DFT results

Experiment gives NbO (Pm-3m) a band gap of 0 eV (a metal, no gap). According to TM, NbO [R-3m] has a computed band gap Eg of 0.0 eV.

According to r2SCAN, Pt2Ag [P-3m1, No. 164] has a resistivity–mean free path product in the basal plane of 5.412 10⁻¹⁶ Ω m² and a ρ × λ parallel to the c axis of 10.21 10⁻¹⁶ Ω m².

At the PBEsol level, Rb6OTe2 [P-3m1, No. 164] (remark: doubtful) shows a hole eff. mass (directional harmonic avg.) of 1.235 m0.

At the r2SCAN level, ordered InP0.75As0.25 [P3m1, No. 156] (uniaxially strained by +2.4% along [0001], zero transverse strain) shows a total energy per atom referenced to zero strain of 5.997 meV/atom and an axial stress under uniaxial loading (tensile positive) of 2.976 GPa.

In the lab, unstrained CrSi2 (C40 hexagonal, P6222) shows a band gap of 0.35 eV (indirect). At the GW (G0W0@HSE06) level, hexagonal chromium disilicide (+3% uniaxial deformation along [11-20]) shows a computed band gap Eg of 0.7 eV.

According to PBEsol, K2NaLiTe2 [P-4m2, No. 115] has a ΔEf of -1.0 eV/atom.

According to LDA, TiSe [P63/mmc] (+0.5% uniaxial strain along [0001]) (remark: without LO-TO splitting) has a highest optical phonon frequency at Γ of 279 1/cm.

At the r2SCAN level, lanthanum hafnium oxide [C2/m, No. 12] (remark: doubtful) shows a hole eff. mass (directional harmonic avg.) of 1.820 m0.

According to r²SCAN+D3(BJ)-ATM, TiMo3 [Fm-3m] has a ΔEf of -0.1 eV/atom.

At the r2SCAN level, Y2AsO2 [I4/mmm, No. 139] shows an average DOS within approximately ±0.4 eV of the Fermi level of 0.175 states/eV per atom and a largest normal-mode wavenumber at the simulation cell's Brillouin-zone center of 640.1 1/cm.

At the BEEF-vdW level, Nb10PbSi [C2/m, No. 12] shows a computed band gap Eg of 0.0 eV.

At the PBEsol level, GaGeIO6 [P312, No. 149] shows a K0 of 108 GPa.